Crystal	Space group	System	Method	Remark	Result	observed
GeO2	Pa-3	-	DFT (PBEsol)	doubtful	ε∞ (isotropic average) 5.713; mean long-wavelength refractive index 2.390	GeO2 (P42/mnm): electronic permittivity 4.4 (along c); GeO2 (crystalline, 4-coordinated Ge, P3121): refractive index 1.708 (at 589 nm, mean over crystal directions if anisotropic)
KTlO2	P63/mmc	-	AM05	doubtful	ε∞ (isotropic average) 4.870; mean long-wavelength refractive index 2.207	-
Ba2Y2O5	C2/m	uniaxial [100] strain of -3%	r2SCAN+D3(BJ)-ATM	-	ε∞ (isotropic average) 3.936; mean long-wavelength refractive index 1.984	-
Fr2PIBr4	I4mm	-	DFT (PBEsol)	-	ε∞ (isotropic average) 3.831; mean long-wavelength refractive index 1.957; birefringence Δn (ne − no) -0.151	-
Rb2Sb2STe2Se	P1	-	DFT (PBEsol)	doubtful	ε∞ (isotropic average) 7.702; mean long-wavelength refractive index 2.775	-
Sr3CaTa2O9	P-3m1	-	r2SCAN+D3(BJ)	-	ε∞ (isotropic average) 3.978; mean long-wavelength refractive index 1.995; birefringence Δn (ne − no) -0.038	-
Rb2NaRhI4Br2	C2/m	2 GPa	DFT (PBEsol)	doubtful	ε∞ (isotropic average) 5.232; mean long-wavelength refractive index 2.287	-
KTlIn2Cl4	P2/m	keeping the RbTlIn2Cl4 lattice	DFT (PBEsol)	-	ε∞ (isotropic average) 4.241; mean long-wavelength refractive index 2.059	-
CsSc2F7	Cmmm	-	DFT (PBEsol)	-	ε∞ (isotropic average) 2.608; mean long-wavelength refractive index 1.615	-
RbB2NbO6	R-3	-	AM05	-	ε∞ (isotropic average) 3.688; mean long-wavelength refractive index 1.920; birefringence Δn (ne − no) -0.374	RbB2NbO6 (phase not stated): refractive index 1.777 (at 589 nm, middle principal value)
Cs2RbSbF6	Fm-3m	-	DFT-LDA	-	ε∞ (isotropic average) 2.470; mean long-wavelength refractive index 1.571; birefringence Δn (ne − no) 0.000; lowest zone-center optical phonon frequency (negative if imaginary) -100.6 cm-1	-
Sr2MgMoO6	Fm-3m	-	r2SCAN+D3(BJ)	-	ε∞ (isotropic average) 4.432; mean long-wavelength refractive index 2.105; birefringence Δn (ne − no) 0.000	-
MgPSe2Br	C2/m	-	DFT (PBEsol)	doubtful	ε∞ (isotropic average) 9.649; mean κ_lat (T = 300 K) 1.401 W/mK; average lattice thermal conductivity of the isotopically pure crystal at 300 K 1.410 W/mK; mean long-wavelength refractive index 3.106	-
orthorhombic silver aluminum oxide	-	biaxially strained by -3.6% in the (001) plane	DFT (PBEsol)	doubtful	ε∞ (isotropic average) 4.645; mean long-wavelength refractive index 2.155	-
LuGa4AlP6	P3m1	-	DFT (r2SCAN)	-	ε∞ (isotropic average) 8.904; mean long-wavelength refractive index 2.984	-
trirutile-type magnesium ditantalate	-	biaxially strained by +3% in the (001) plane	DFT (PBEsol)	-	ε∞ (isotropic average) 5.091; mean long-wavelength refractive index 2.256; birefringence Δn (ne − no) 0.081; lowest zone-center optical phonon frequency (negative if imaginary) 16.14 cm-1	unstrained MgTa2O6 (P42/mnm): refractive index 2.07 (in the basal plane, direct focusing in a polarizing microscope)